First-principles data

CsFeAsF₆ in C2, monoclinic | r2SCAN+U | electrons per atom (filled shells, As 4p) 1.3 | band centre from the valence band top (filled shells, As 4p) -6.35 eV | electrons per atom (filled shells, F 2p) 5.6 | band centre from the valence band top (filled shells, F 2p) -4.92 eV
ZnC4O4·2H2O in C2/c | r2SCAN | volume 10.1 Å³ per atom; vs expt.: volume = 10.27 Å³/atom (295 K, diffraction)
Bi₁₄WO₂₄ in P1, triclinic | r2SCAN | volume 17.1 Å³ per atom
AgIn₅Te₈ in C2, monoclinic | r2SCAN | r2SCAN gap without the coupling 0.56 eV; vs expt.: AgIn5Te8 (alloy, I-42m): band gap = 0.99 eV (UV-vis absorption)
KCdBe₂F₈ in C2/m, monoclinic | r2SCAN | distance to the valence top of the other spin 0.01 eV
HfGa₃Al₂ in Cmmm, orthorhombic | r2SCAN | electrons per atom (filled shells, Hf 5d) 3.4 | band centre from the Fermi level (filled shells, Hf 5d) -2.79 eV | electrons per atom (filled shells, Ga 4s) 1.1 | band centre from the Fermi level (filled shells, Ga 4s) -6.56 eV | electrons per atom (filled shells, Ga 4p) 2.1 | band centre from the Fermi level (filled shells, Ga 4p) -4.19 eV
ScRuIn₂ in Cmcm, orthorhombic | r2SCAN | nearest neighbours (Sc–Ru) 2.67 Å | nearest neighbours (Ru–In) 2.76 Å
Sr4Ag3Sn in Pmm2 | r2SCAN | volume 32.6 Å³ per atom